| crystal | symmetry | case | functional | remark | result | measured |
|---|---|---|---|---|---|---|
| Pb₃InO | No. 221 | - | SevenNet-0 (machine-learned potential) | - | formation energy -0.27 eV per atom | - |
| Mg₂Zn₂S₃Te | No. 38 | - | r²SCAN+D3(BJ) | - | volume 23.0 Å³ per atom | - |
| Na2Li2SnO4 | C2/m | - | HSE06 hybrid DFT | - | computed smallest direct gap 3.867 eV | - |
| VWRhPt | No. 47 | - | HSE06 hybrid DFT | - | formation energy -0.44 eV per atom | - |
| KMgAuSe₂ | No. 13 | - | r2SCAN meta-GGA | without LO-TO splitting | highest zone-center phonon frequency 312 cm⁻¹ | - |
| Hf₃N₄ | No. 12 | under biaxial strain of -1.5% in the (001) plane | DFT-LDA | - | energy relative to the unstrained cell 7.937 meV/atom; mean in-plane stress, positive in tension -6.862 GPa | - |
| Ta₄NiPd₅ | No. 65 | - | DFT (PBEsol) | - | bulk modulus 216 GPa | - |
| AgMnInSe₃ | No. 1 | - | DFT (PBEsol) | - | formation energy -0.33 eV per atom | - |
| BaZrV₂O₈ | No. 164 | - | HSE06 hybrid DFT | - | computed smallest direct gap 4.642 eV | - |
| Ca₂Cu₂Sn | No. 65 | constrained to the Y₂Cu₂Sn lattice | DFT (PBEsol) | - | mean distance to the nearest neighbour 2.712 Å; mean distance from the Ca site to its 6 nearest neighbours 2.933 Å | - |
| Sc₄Pt₄BiSb₃ | No. 215 | - | r2SCAN meta-GGA | - | volume 21.7 Å³ per atom | - |
| BeScAlSe4 | I-4 | - | PET-OMAD-S (machine-learned potential) | - | volume 23.9 Å³ per atom | - |
| MnTe | No. 36 | (100) plane strained biaxially by +2.4%, remaining dimensions unchanged | AM05+U | - | net magnetic moment 0.00 μB per atom | - |
| PtLi₂In | No. 123 | - | DFT (PBEsol) | - | lowest optical phonon at the zone centre (negative if imaginary) 85.46 cm⁻¹; resistivity from phonons at 300 K (in the basal plane) 10.69 μΩ cm; resistivity from phonons at 300 K (along c) 18.22 μΩ cm; electron-phonon coupling constant λ 0.520; electrons' mean free path at 300 K 8.776 nm | - |
| Al₃As₂Sb | No. 156 | P = 4 GPa | HSE06 hybrid DFT | - | computed smallest direct gap 1.138 eV | - |
| Mn3V2O8 | P-1 | - | DFT (PBEsol) | - | volume 12.6 Å³ per atom | Mn3V2O8 (Cmce): volume = 11.96 Å³/atom (153 K, diffraction) |